Calculated properties

With WC, we obtain for zinc-blende MgTe a calculated minimum direct band gap of 2.290 eV. As measured, it has a band gap of 3.6 eV.
Calculations on Rh2O3(II)-type Ga2O3 with r2SCAN+D3(BJ)-ATM yield a calculated minimum direct band gap of 3.415 eV. Experimentally, Ga2O3 (β, C2/m) has a smallest direct gap of 4.9 eV (ARPES).
With DD-r2SCANH, we obtain for ordered Mg0.75Cd0.25Te [P-43m] (-0.5% axial strain in the [111] direction) a calculated minimum direct band gap of 3.175 eV. In the lab, Mg0.75Cd0.25Te (alloy, F-43m) shows a band gap of 2.8 eV (film).
Calculations on wurtzite GaAs [P63mc] (-0.5% equibiaxial strain in (11-20)) with r2SCAN yield a calculated minimum direct band gap of 0.990 eV. When unstrained GaAs (zincblende, F-43m) is measured, the band gap is 1.4 eV.